* trigonal Ti$_{3}$Re$_{8}$Al (space group P3m1), -3% isotropic strain within the (0001) plane: PET-OMat-S (machine-learned potential) volume 15.9 Å³/atom
* cubic CrIr$_{7}$ (space group Fm$\bar{3}$m), -1.5% isotropic strain within the (111) plane: DFT-PBEsol magnetic moment 0.14 μB/atom
* tetragonal Y$_{5}$LiIn$_{4}$ (space group P4/mmm): DFT-r2SCAN volume 26.2 Å³/atom
* orthorhombic Ru$_{2}$PtPdNi$_{4}$ (space group Pmm2): WC (remark: doubtful: it includes the strain energy of another functional's geometry) formation energy 0.16 eV/atom
* triclinic Pd$_{2}$CoNiSb$_{8}$ (space group P$\bar{1}$), +1.5% isotropic strain within the (001) plane: BEEF-vdW density of states within about 0.4 eV of the Fermi level 0.485 states/eV per atom
* monoclinic NbAs$_{2}$ (space group C2/m): DFT-r2SCAN volume 18.2 Å³/atom [experiment: volume 18.01 Å³/atom (295 K, diffraction)]
* kesterite-type Cu$_{2}$ZnSnSe$_{4}$: PET-OMat-S+D3(BJ) (machine-learned potential) volume 22.9 Å³/atom [experiment: Cu2ZnSnSe4 (I-42m): volume 22.93 Å³/atom (diffraction)]
* Ga2AlPAs2 (space group P3m1), at 3 GPa: DFT-HSE06 calculated smallest direct gap 2.103 eV
* C12H7NO3 (space group P-1): HSE06+D3 calculated smallest direct gap 3.064 eV
* orthorhombic Hf$_{4}$InGe (space group Cmmm): PET-MAD-S 1.6 (machine-learned potential) lowest optical phonon at the zone centre (negative if imaginary) 62.37 cm⁻¹
* orthorhombic Sc$_{4}$VP$_{5}$ (space group Immm): DFT-PBEsol formation energy -1.30 eV/atom
* rhombohedral SrZnO$_{2}$ (space group R$\bar{3}$m), -1% isotropic strain within the (10$\bar{1}$0) plane: vdW-DF2 calculated band gap 2.06 eV [experiment: SrZnO2 (Pnma): band gap 3.95 eV (nanostructure, optical absorption edge)]
* triclinic Zr$_{2}$Pt$_{2}$S$_{6}$TeSe (space group P1): HSE06+D3(BJ) (remark: doubtful) electron effective mass 0.36 m_e
* Cd3ZnHg2O6 (space group C2/m), C2/m order with 33% unlike pairs: r2SCANh calculated band gap 1.37 eV
* tetragonal Fe$_{5}$CoRh$_{2}$ (space group I4/mmm), -2.25% isotropic strain within the (001) plane: DFT-PBEsol lattice constant a 5.652 Å, lattice constant c 5.970 Å, density 9.471 g/cm³, mean distance to the nearest neighbour 2.494 Å, shortest distance from Fe to its first shell of neighbours 2.494 Å, longest distance from Fe to its first shell of neighbours 2.494 Å
* 14H-SiC: r2SCAN+D3(BJ) formation energy -0.38 eV/atom [experiment: SiC (phase not stated): formation enthalpy -15 kcal/mol (298 K)]
* monoclinic Si$_{2}$H$_{2}$Cl$_{4}$ (space group P2$_{1}$/c), +1% [001] uniaxial strain: rVV10 (remark: doubtful) electron effective mass 1.80 m_e
* Sr3NbFe2S9 (space group P-3m1): PBEsol+SOC magnetic moment 0.43 μB/atom
* MgPt2Ni (space group P4/mmm), spins alternating (001) planes: DFT-HSE06 calculated band gap 0.00 eV
* trigonal Hf$_{2}$CoCu$_{3}$Al$_{2}$ (space group P3m1), -0.8% [11$\bar{2}$0] uniaxial strain: DFT-r2SCAN lattice constant a 4.131 Å, lattice constant c 7.993 Å, density 9.332 g/cm³, mean distance to the nearest neighbour 2.502 Å, shortest distance from Cu to its first shell of neighbours 2.466 Å, longest distance from Cu to its first shell of neighbours 2.778 Å
* orthorhombic Ba$_{2}$WO$_{5}$ (space group Pnma), +1% isotropic strain within the (001) plane: DFT-HSE06 lattice constant a 7.518 Å, lattice constant b 5.785 Å, lattice constant c 11.43 Å, density 7.197 g/cm³, mean distance to the nearest neighbour 2.088 Å, shortest distance from Ba to its first shell of neighbours 2.598 Å [experiment: Ba2WO5 (Pnma): a = 7.383, b = 5.714, c = 11.47 Å (single crystal, single-crystal X-ray diffraction, on the paper's own axes)]
* orthorhombic Cu$_{5}$Hg (space group Cmmm): DFT-r2SCAN density of states within about 0.2 eV of the Fermi level 0.281 states/eV per atom, shear modulus (Hill average) 40.34 GPa, Young's modulus (Hill average) 110.5 GPa, Poisson's ratio (Hill average) 0.369, longitudinal speed of sound in a polycrystal 4.199 km/s, transverse speed of sound in a polycrystal 1.913 km/s
* triclinic Mg$_{2}$Zn$_{3}$Se$_{2}$O$_{3}$ (space group P1): DFT-r2SCAN calculated band gap 1.66 eV
* monoclinic Mg$_{2}$HgO$_{3}$ (space group P2/m): MACE-MPA-0 (machine-learned potential) lowest optical phonon at the zone centre (negative if imaginary) -118.3 cm⁻¹